Computed values

Nb3SnC [Cmcm]
functional: PET-OMat-S (machine-learned potential)
mean atomic volume: 17 Å³/atom

Ga2SSe [Pm]
functional: MACE-MPA-0+D3(BJ) (machine-learned potential)
mean atomic volume: 23 Å³/atom

rubidium silver gold selenide (RbAg2AuSe2) [C2/m]
functional: AM05
mean atomic volume: 32 Å³/atom

K2Na2ThO4 [C2/m]
functional: r2SCAN+D3(BJ)-ATM
mean atomic volume: 18 Å³/atom

hafnium titanium gold nitride (HfTiAuN) [Cmcm]
functional: PBEsol
mean atomic volume: 14 Å³/atom

TaFeCoGa [F-43m]
functional: PBEsol
mean atomic volume: 13 Å³/atom

O16Si4Ti3Zr [C2]
functional: rigid-ion Morse (force field)
remark: doubtful: it relaxed to a cell whose proportions differ from the given one's by over 8%
mean atomic volume: 10 Å³/atom

L12-ordered CrPt3
functional: r2SCAN
mean atomic volume: 15 Å³/atom
lab value: volume 14.52 Å³/atom (diffraction)

HfZr3Zn2In5 intermetallic [Pm]
functional: PBEsol
mean atomic volume: 20 Å³/atom

rubidium mercury indium telluride (RbHg2InTe4) [I222]
functional: PET-MAD-S 1.6 (machine-learned potential)
mean atomic volume: 40 Å³/atom

CuNiAl12 intermetallic [R-3]
functional: PET-OMat-S (machine-learned potential)
mean atomic volume: 15 Å³/atom

hafnium nickel germanide (Hf4NiGe) [I422]
functional: PBEsol
mean atomic volume: 18 Å³/atom

strontium tin bismuth oxide (Sr2SnBiO6) [Fm-3m]
functional: r2SCAN
mean atomic volume: 15 Å³/atom

Ti3MoRh2 intermetallic [P4/mmm]
functional: r2SCAN
mean atomic volume: 15 Å³/atom

Pd8CdGa3 intermetallic [P1]
functional: HSE06
mean atomic volume: 15 Å³/atom

AsCd2CsRbSb [P1]
functional: MACE-MPA-0 (machine-learned potential)
mean atomic volume: 35 Å³/atom

MgNi3 intermetallic [P6_3/mmc]
functional: LDA
mean atomic volume: 11 Å³/atom

Cl5Fr4IK2 [P-3m1]
functional: HSE06
mean atomic volume: 44 Å³/atom

yttrium zinc silicide (Y3Zn2Si4) [C2/m]
functional: r2SCAN+D3(BJ)
mean atomic volume: 19 Å³/atom

lithium chromium selenide (LiCrSe2) [R-3m]
functional: r2SCAN
mean atomic volume: 19 Å³/atom

calcium palladium tin germanide (Ca2Pd2SnGe3) [Cm]
functional: PET-MAD-S 1.6 (machine-learned potential)
mean atomic volume: 20 Å³/atom

BiLa4Mg4O2Sb3 [Amm2]
functional: MACE-MPA-0 (machine-learned potential)
mean atomic volume: 24 Å³/atom

Co3PdPtNi3 [Fmmm]
functional: EAM (force field)
mean atomic volume: 12 Å³/atom

Sc6Ir3RhSn2 intermetallic [I4mm]
functional: SevenNet-0 (machine-learned potential)
mean atomic volume: 19 Å³/atom